Computed values

[DFT (PBE)] Br2ClPSc2 [Pmmm, No. 47], (010) in-plane biaxial strain of +1%: unit cell dimension a = 5.232 Å, b lattice parameter = 5.350 Å, lattice parameter c = 5.429 Å, density = 3.454 g cm⁻³, avg. NN distance rNN = 2.636 Å, shortest Cl–neighbor distance in the first coordination shell = 2.616 Å
[PBE+D3(BJ)] S2W [P63/mmc, No. 194], +4.5% [1-100] uniaxial strain: unit cell dimension a = 3.254 Å, lattice parameter c = 12.06 Å, density = 7.652 g cm⁻³, avg. NN distance rNN = 2.407 Å, shortest W–neighbor distance in the first coordination shell = 2.407 Å, maximum first-shell bond length around tungsten = 2.444 Å; vs observed: unstrained S2W (P63/mmc): density = 7.51 g/cm³; unstrained S2W (tungstenite, P63/mmc): a = 3.18 Å
[DFT (PBE)] Fe7Ga16Zr6 [I4/mmm, No. 139]: unit cell dimension a = 8.663 Å, lattice parameter c = 12.09 Å
[DFT (PBE)] hcp Co, (0001) in-plane biaxial strain of -0.8%: unit cell dimension a = 2.471 Å, lattice parameter c = 4.049 Å, density = 9.138 g cm⁻³, avg. NN distance rNN = 2.471 Å, shortest Co–neighbor distance in the first coordination shell = 2.471 Å, maximum first-shell bond length around cobalt = 2.477 Å; vs observed: unstrained Co (hcp, P63/mmc): a = 2.507, c = 4.07 Å (298 K, average of several determinations); unstrained Co (α, hcp, P63/mmc): density = 8.9 g/cm³ (293 K)
[DFT (PBE)] NiPd4Si8Ti3 [Pm, No. 6], -1.5% [100] uniaxial strain: unit cell dimension a = 4.853 Å, b lattice parameter = 3.596 Å, lattice parameter c = 13.51 Å, density = 6.055 g cm⁻³, avg. NN distance rNN = 2.430 Å, shortest Si–neighbor distance in the first coordination shell = 2.336 Å
[DFT (r2SCAN)] GeSb2Se2Te2 [I-4m2, No. 119]: unit cell dimension a = 5.873 Å, lattice parameter c = 11.97 Å, density = 5.864 g cm⁻³, avg. NN distance rNN = 2.916 Å
[DFT-LDA] O5Ta2 [C2/m, No. 12], (001) in-plane biaxial strain of -1.5%: unit cell dimension a = 6.968 Å, b lattice parameter = 7.432 Å, lattice parameter c = 3.816 Å, density = 8.092 g cm⁻³, avg. NN distance rNN = 1.902 Å, shortest Ta–neighbor distance in the first coordination shell = 1.880 Å; vs observed: unstrained O5Ta2 (rhombic): density = 8.2 g/cm³
[DFT (PBEsol)] YVO3 [Pnma], started as Pnma: unit cell dimension a = 5.581 Å, b lattice parameter = 7.529 Å, lattice parameter c = 5.204 Å, density = 5.705 g cm⁻³, avg. NN distance rNN = 2.033 Å, minimum distance from V to any other atom = 1.982 Å; vs observed: a = 5.282, b = 5.589, c = 7.55 Å (orthorhombic distorted perovskite (GdFeO3 type), C-type orbital order, 65 K, Pbnm setting, neutron powder diffraction, on the paper's own axes)
[DFT (PBE)] CuPt-ordered AlAs2Ga, at a pressure of 0.5 GPa: unit cell dimension a = 4.050 Å, lattice parameter c = 19.83 Å, density = 4.361 g cm⁻³, avg. NN distance rNN = 2.477 Å, shortest Al–neighbor distance in the first coordination shell = 2.475 Å, maximum first-shell bond length around aluminum = 2.477 Å
[DFT (PBEsol)] FeNiPdPt [Pmmm, No. 47]: unit cell dimension a = 3.617 Å, b lattice parameter = 3.788 Å, lattice parameter c = 3.808 Å, density = 13.24 g cm⁻³, avg. NN distance rNN = 2.619 Å, shortest Pd–neighbor distance in the first coordination shell = 2.619 Å
[r2SCAN+D3(BJ)] C3Ge4Si5 [P3m1, No. 156]: unit cell dimension a = 3.640 Å, lattice parameter c = 17.57 Å, density = 3.845 g cm⁻³, avg. NN distance rNN = 2.090 Å, shortest Ge–neighbor distance in the first coordination shell = 1.992 Å, maximum first-shell bond length around germanium = 2.408 Å
[DFT (PBE)] La2O2Te [I4/mmm]: unit cell dimension a = 4.136 Å, lattice parameter c = 13.19 Å, density = 6.437 g cm⁻³, avg. NN distance rNN = 2.632 Å; vs observed: a = 4.123, c = 13.096 Å (X-ray diffraction)